| crystal | space group | case | functional | remark | result | experiment |
|---|---|---|---|---|---|---|
| Al2 In2 N3 Sb1 | #156 | -3% (0001) biaxial strain | r2SCAN+D3(BJ) | - | lattice constant a 3.115 Å; lattice constant c 14.79 Å; density 5.979 g/cm³; mean distance to the nearest neighbour 2.050 Å; shortest distance from In to its first shell of neighbours 2.048 Å; longest distance from In to its first shell of neighbours 2.222 Å | - |
| titanium (Ti) | #229 | - | MEAM (force field) | doubtful: the cell is unstable against strain in DFT | shear modulus (Hill average) 38.12 GPa; Young's modulus (Hill average) 102.9 GPa; Poisson's ratio (Hill average) 0.350 | shear modulus 15.3 GPa (β (bcc), 1273 K, average computed from measured single-crystal constants); Ti (P63/mmc): Poisson's ratio 0.321 (293 K); Ti (hcp, P63/mmc): Young's modulus 120 GPa |
| SnSiS4 | P2 | - | MACE-MPA-0 (machine-learned potential) | - | volume 25.9 Å³/atom | - |
| La2 O6 Ru1 Ti1 | #148 | - | PET-OMat-S (machine-learned potential) | - | bulk modulus 179 GPa | - |
| RbCuMnN2 | P-4m2 | - | r2SCAN+rVV10 | - | net moment 0.60 μB/atom | - |
| B1 tantalum monocarbide | - | - | PET-MAD-S 1.6 (machine-learned potential) | - | volume 11.1 Å³/atom | volume 11.04 Å³/atom (diffraction) |
| spinel tricobalt tetraoxide | - | external pressure of 3 GPa | GGA-PBEsol | - | largest spin moment on one atom 2.165 μB | Co3O4 (spinel, Fd-3m) at ambient pressure: ordered moment 3.26 μB (powder, for Co, 4.2 K, neutron diffraction) |
| As1 Pt1 Sr1 | #194 | -1.2% uniaxial strain parallel to [1-100] | PET-OMat-S (machine-learned potential) | - | lowest optical phonon at the zone centre (negative if imaginary) 47.01 cm⁻¹ | - |
| CrB-type YSi | Cmcm | - | r²SCAN | - | density of states within about 0.2 eV of the Fermi level 0.474 states/eV per atom; mean Fermi velocity 4.801 10⁵ m/s | - |
| L12 Fe3Ni | - | -0.5% uniaxial strain parallel to [001] | MACE-MPA-0 (machine-learned potential) | - | volume 11.6 Å³/atom | - |
| rhombohedral bismuth | #166 | -1.5% (0001) biaxial strain | GGA-PBEsol | - | density of states within about 0.2 eV of the Fermi level 0.117 states/eV per atom; energy relative to the unstrained cell 3.705 meV/atom; mean in-plane stress, positive in tension -1.139 GPa | - |
| ordered In0.5Ga0.25Al0.25Sb | #160 | +3% (0001) biaxial strain | PET-OMat-S (machine-learned potential) | - | volume 34.8 Å³/atom | - |
| Be1 O4 Te1 | #82 | - | r²SCAN | - | computed band gap 3.51 eV | - |
| Ge1 Hf3 O8 | #65 | external pressure of 6 GPa | GGA-PBEsol | - | volume 10.0 Å³/atom | - |
| C3 Ge1 Si4 | #115 | - | revPBE | - | density of states within about 0.2 eV of the Fermi level 0.177 states/eV per atom | - |
| hafnium germanate (HfGeO4) | #88 | external pressure of 5 GPa | LAK | doubtful | hole mass (harmonic mean over directions) 1.493 m_e | - |
| NbSi4C5 | P3m1 | - | PET-OMat-S (machine-learned potential) | - | energy of formation -0.09 eV/atom | - |
| Cs4 F12 Hg1 Ni3 | #166 | - | GGA-PBE | - | volume 18.2 Å³/atom | - |
| vacancy-ordered double perovskite Rb2SeBr6 | Fm-3m | - | GGA-PBE | - | density 3.788 g/cm³; mean distance to the nearest neighbour 2.881 Å; lattice constant a 10.85 Å; mean distance from the Rb site to its 12 nearest neighbours 3.839 Å | - |
| Ga4 In3 P7 | #160 | -3% (0001) biaxial strain | GGA-PBEsol | - | lattice constant a 3.856 Å; lattice constant c 69.60 Å; density 4.670 g/cm³; mean distance to the nearest neighbour 2.379 Å; shortest distance from P to its first shell of neighbours 2.336 Å; longest distance from P to its first shell of neighbours 2.530 Å | - |
| germanium(IV) nitride (Ge3N4) | #220 | - | GGA-PBEsol | - | computed smallest direct gap 1.873 eV | - |
| Cd1 Cr1 S1 Te1 | #156 | +1% uniaxial strain parallel to [1-100] | GGA-PBEsol | - | lattice constant a 3.837 Å; lattice constant c 6.675 Å; density 6.364 g/cm³; mean distance to the nearest neighbour 2.634 Å; shortest distance from Te to its first shell of neighbours 2.728 Å; longest distance from Te to its first shell of neighbours 3.072 Å | - |
| LiBO2 | P21/c | - | r²SCAN | - | computed smallest direct gap 6.254 eV | optical gap 7.56 eV (vacuum-UV transmission cutoff) |
| InAl3N4 | P3m1 | +2% biaxial strain in the (0001) plane | GGA-PBEsol | - | lattice constant a 3.271 Å; lattice constant c 20.67 Å; density 4.367 g/cm³; mean distance to the nearest neighbour 1.922 Å; shortest distance from Al to its first shell of neighbours 1.881 Å; longest distance from Al to its first shell of neighbours 1.964 Å | - |